GGA-PBEsol run on β-Li3Sb finished: lattice constant a = 6.492 Å, density = 3.461 g/cm³, mean distance to the nearest neighbour = 2.811 Å, mean distance from Sb to its 8 nearest neighbours = 2.811 Å; vs measured: a = 6.572 Å (powder), density = 3.29 g/cm³ (β)
r²SCAN run on W2Ru3Ir3 (P-6m2) finished: lattice constant a = 5.479 Å, lattice constant c = 4.373 Å, density = 18.22 g/cm³, mean distance to the nearest neighbour = 2.696 Å
GGA-PBEsol run on orthorhombic PtSi, -1.5% equibiaxial strain in (100) finished: lattice constant a = 5.671 Å, lattice constant b = 3.553 Å, lattice constant c = 5.824 Å, density = 12.63 g/cm³, mean distance to the nearest neighbour = 2.424 Å, shortest distance from Pt to its first shell of neighbours = 2.424 Å; vs measured: PtSi (oP8, Pnma): a = 5.93 Å (on the paper's own axes); unstrained PtSi (orthorhombic, Pnma): density = 12.4 g/cm³ (298 K)
r²SCAN run on CoPt8 (I4/mmm, #139), +1.5% equibiaxial strain in (001) finished: lattice constant a = 8.431 Å, lattice constant c = 3.822 Å, density = 19.80 g/cm³, mean distance to the nearest neighbour = 2.727 Å, shortest distance from Pt to its first shell of neighbours = 2.717 Å, longest distance from Pt to its first shell of neighbours = 2.874 Å
r²SCAN run on RbNbCl6 (R-3, #148), P = 8 GPa finished: lattice constant a = 8.677 Å, lattice constant c = 8.036 Å, density = 3.718 g/cm³, mean distance to the nearest neighbour = 2.449 Å, mean distance from the Rb site to its 12 nearest neighbours = 3.265 Å
r²SCAN run on NaGeCl3 (R3c) finished: lattice constant a = 7.184 Å, lattice constant c = 20.03 Å, density = 2.248 g/cm³, mean distance to the nearest neighbour = 2.450 Å, mean distance from Ge to its 3 nearest neighbours = 2.374 Å
r²SCAN run on BaMg3La2 (P4/mmm, #123) finished: lattice constant a = 4.072 Å, lattice constant c = 12.54 Å, density = 3.896 g/cm³, mean distance to the nearest neighbour = 3.508 Å, shortest distance from Mg to its first shell of neighbours = 3.446 Å, longest distance from Mg to its first shell of neighbours = 4.072 Å
r²SCAN run on TaRh2Ni (P4/mmm) finished: lattice constant a = 3.852 Å, lattice constant c = 3.691 Å, density = 13.51 g/cm³, mean distance to the nearest neighbour = 2.667 Å
HSE run on zinc-blende BP (F-43m) finished: lattice constant a = 4.524 Å, density = 2.998 g/cm³, mean distance to the nearest neighbour = 1.959 Å, shortest distance from P to its first shell of neighbours = 1.959 Å, longest distance from P to its first shell of neighbours = 1.959 Å; vs measured: a = 4.54 Å (300 K), density = 2.97 g/cm³ (cubic)
r²SCAN run on Cs2NaAlF6 (Fm-3m, #225) finished: lattice constant a = 8.598 Å, density = 4.491 g/cm³, mean distance to the nearest neighbour = 2.143 Å, mean distance from F to its nearest neighbour = 1.837 Å; vs measured: a = 8.628 Å (cubic elpasolite, high-pressure form)
HSE run on AgZnVO4 (I-4, #82) finished: lattice constant a = 5.174 Å, lattice constant c = 8.190 Å, density = 4.365 g/cm³, mean distance to the nearest neighbour = 1.837 Å, shortest distance from Ag to its first shell of neighbours = 2.394 Å, longest distance from Ag to its first shell of neighbours = 2.394 Å
r²SCAN run on BeMgCd2Te4 (P-42m, #111), -0.8% equibiaxial strain in (001) finished: lattice constant a = 6.272 Å, lattice constant c = 6.335 Å, density = 5.120 g/cm³, mean distance to the nearest neighbour = 2.612 Å, shortest distance from Te to its first shell of neighbours = 2.492 Å, longest distance from Te to its first shell of neighbours = 2.826 Å
r²SCAN run on Mg2ZnCdTe4 (Pm, #6), -1.2% equibiaxial strain in (001) finished: lattice constant a = 7.330 Å, lattice constant b = 4.457 Å, lattice constant c = 7.934 Å, density = 4.720 g/cm³, mean distance to the nearest neighbour = 2.719 Å, shortest distance from Cd to its first shell of neighbours = 2.809 Å
r²SCAN run on Y2Mn2FeCoGe4 (C222, #21) finished: lattice constant a = 5.616 Å, lattice constant b = 10.87 Å, lattice constant c = 5.610 Å, density = 6.723 g/cm³, mean distance to the nearest neighbour = 2.584 Å
r²SCAN run on MgY2F8 (C2/m) finished: lattice constant a = 9.401 Å, lattice constant b = 7.014 Å, lattice constant c = 4.550 Å, density = 4.142 g/cm³, mean distance to the nearest neighbour = 2.043 Å, β of the conventional cell = 108.8 °
r²SCAN run on TiAg (Pmma) finished: lattice constant a = 4.657 Å, lattice constant b = 2.911 Å, lattice constant c = 5.059 Å, density = 7.543 g/cm³, mean distance to the nearest neighbour = 2.865 Å
GGA-PBEsol run on BaAgF6 (R-3m, #166) finished: lattice constant a = 7.530 Å, lattice constant c = 7.132 Å, density = 5.109 g/cm³, mean distance to the nearest neighbour = 2.082 Å
r²SCAN run on Cd4ZnS2Se3 (Imm2, #44) finished: lattice constant a = 4.186 Å, lattice constant b = 20.99 Å, lattice constant c = 5.932 Å, density = 5.199 g/cm³, mean distance to the nearest neighbour = 2.500 Å
r²SCAN run on CdHg5S2Se4 (P1, #1), -1% equibiaxial strain in (001) finished: lattice constant a = 7.375 Å, lattice constant b = 7.379 Å, lattice constant c = 7.502 Å, density = 7.404 g/cm³, mean distance to the nearest neighbour = 2.591 Å, shortest distance from Se to its first shell of neighbours = 2.652 Å
HSE run on SrAlGaB2O7 (R3), -1.5% biaxial strain in the (0001) plane finished: lattice constant a = 4.845 Å, lattice constant c = 24.92 Å, density = 3.126 g/cm³, mean distance to the nearest neighbour = 1.543 Å, shortest distance from B to its first shell of neighbours = 1.365 Å, longest distance from B to its first shell of neighbours = 1.366 Å
HSE run on AlVO4 (F-43m, #216), P = 3 GPa finished: lattice constant a = 7.861 Å, density = 1.941 g/cm³, mean distance to the nearest neighbour = 1.686 Å, shortest distance from O to its first shell of neighbours = 1.678 Å, longest distance from O to its first shell of neighbours = 1.726 Å, change in volume = -2.604 %
r²SCAN run on ordered Sn0.5Ge0.2Si0.3 (R3m, #160) finished: lattice constant a = 4.268 Å, lattice constant c = 53.12 Å, density = 4.892 g/cm³, mean distance to the nearest neighbour = 2.587 Å
HSE run on Cs2MgCdAs2 (P-4m2) finished: lattice constant a = 4.643 Å, lattice constant c = 8.881 Å, density = 4.790 g/cm³, mean distance to the nearest neighbour = 3.063 Å, mean distance from As to its 4 nearest neighbours = 2.778 Å
r²SCAN run on In2AsSb (Cm) finished: lattice constant a = 14.84 Å, lattice constant b = 4.479 Å, lattice constant c = 7.763 Å, density = 5.575 g/cm³, mean distance to the nearest neighbour = 2.696 Å, β of the conventional cell = 100.1 °
GGA-PBEsol run on MgCd2STe2 (C2, #5) finished: lattice constant a = 7.318 Å, lattice constant b = 4.439 Å, lattice constant c = 9.984 Å, density = 5.493 g/cm³, mean distance to the nearest neighbour = 2.686 Å, mean distance from S to its 4 nearest neighbours = 2.597 Å
GGA-PBEsol run on Ta4RhAu3 (I4/mmm) finished: lattice constant a = 5.624 Å, lattice constant c = 8.318 Å, density = 17.90 g/cm³, mean distance to the nearest neighbour = 2.812 Å
rev-vdW-DF2 run on 3R-MoS2, P = 4 GPa finished: lattice constant a = 3.141 Å, lattice constant c = 17.54 Å, density = 5.320 g/cm³, mean distance to the nearest neighbour = 2.397 Å, shortest distance from Mo to its first shell of neighbours = 2.396 Å, longest distance from Mo to its first shell of neighbours = 2.398 Å; vs measured: MoS2 (3R, R3m) at ambient pressure: density = 5.0098 g/cm³ (single crystal); MoS2 (molybdenite-3R, R3m) at ambient pressure: a = 3.16, c = 18.45 Å
r²SCAN run on Pd3Cu (Pm-3m) finished: lattice constant a = 3.838 Å, density = 11.24 g/cm³, mean distance to the nearest neighbour = 2.714 Å, mean distance from Pd to its 12 nearest neighbours = 2.714 Å
r²SCAN run on YRh2NiB (P4/mmm, #123) finished: lattice constant a = 4.180 Å, lattice constant c = 3.973 Å, density = 8.714 g/cm³, mean distance to the nearest neighbour = 2.207 Å
r2SCAN+D3(BJ) run on Tl2O2ClI (Pmm2, #25), +2.4% equibiaxial strain in (001) finished: lattice constant a = 3.931 Å, lattice constant b = 4.263 Å, lattice constant c = 8.634 Å, density = 6.923 g/cm³, mean distance to the nearest neighbour = 2.429 Å, shortest distance from O to its first shell of neighbours = 2.237 Å
HSE run on Be2ZnCdSe4 (Pc) finished: lattice constant a = 6.403 Å, lattice constant b = 6.696 Å, lattice constant c = 10.12 Å, density = 5.055 g/cm³, mean distance to the nearest neighbour = 2.313 Å, β of the conventional cell = 129.2 °
HSE run on Na2MgSnSe4 (I-4, #82), P = 1 GPa finished: lattice constant a = 6.804 Å, lattice constant c = 9.832 Å, density = 3.683 g/cm³, mean distance to the nearest neighbour = 2.616 Å